Computed values

crystal & symmetry & system & experiment & method & remark & result \\
\hline
orthorhombic Pb$_{2}$GeSiO$_{8}$ & Cmm2 & - & - & DFT (LDA) & doubtful: it includes the strain energy of another functional's geometry & formation energy -1.75 eV per atom \\
wurtzite ZnS & - & initially wurtzite & ZnS (F-43m): formation enthalpy = -206 kJ/mol, or -1.07 eV/atom (298 K, thermochemical tables) & DFT-PBEsol & - & formation energy -0.81 eV per atom \\
tetragonal Hf$_{3}$GeO$_{8}$ & P$\bar{4}$m2 & - & - & DFT-PBE & - & formation energy -2.91 eV per atom \\
orthorhombic intermetallic Th$_{3}$Cd$_{5}$ & Cmcm & - & - & r²SCAN+SOC & - & density of states within about 0.4 eV of the Fermi level 0.861 states/eV per atom \\